How well do first-principles methods describe CoMoC2O4N2H8 (P21/c)?

### Volume
| source | value | notes |
|---|---|---|
| r2SCAN+rVV10 | 9.14 Å³/atom | calculated |
| r2SCAN meta-GGA | 9.68 Å³/atom | calculated |
| expt. | 9.64 Å³/atom | 293 K, diffraction |